compound	space group	system	theory	average volume per atom [Å^3/atom]	experimental value
Pt2V	I41/amd	-	PBEsol	14	Pt2V (Immm): volume 14.39 Å³/atom (diffraction)
GaAu3Ca2	R-3m	-	HSE06	21	-
CdCu2O4	I41/a	-	r²SCAN	11	-
Ti2CSn	Ama2	-	MACE-MPA-0 (machine-learned potential)	19	-
WMgO4	I41/a	-	HSE06	11	WMgO4 (P2/c): volume 11.00 Å³/atom (diffraction)
Al2Cu2Pd2TiZr	P-4m2	uniaxially strained by +0.75% along [001]	r²SCAN	15	-
CCl3F3Si	C2/m	external pressure of 6 GPa	BEEF-vdW	17	CCl3F3Si (C2/m) at ambient pressure: volume 21.24 Å³/atom (diffraction)
CSe2	Pa-3	at 2 GPa	rVV10	25	-
CoIrRu	P3m1	-	PET-OMat-S (machine-learned potential)	13	-
SnBa4	I4/m	-	HSE06	55	-
FeSi2	Cmce	-2% biaxial strain in the (010) plane	HSE06	12	unstrained FeSi2 (Cmce): volume 12.54 Å³/atom (diffraction)
Pb3STe2	P-3m1	-	r²SCAN	32	-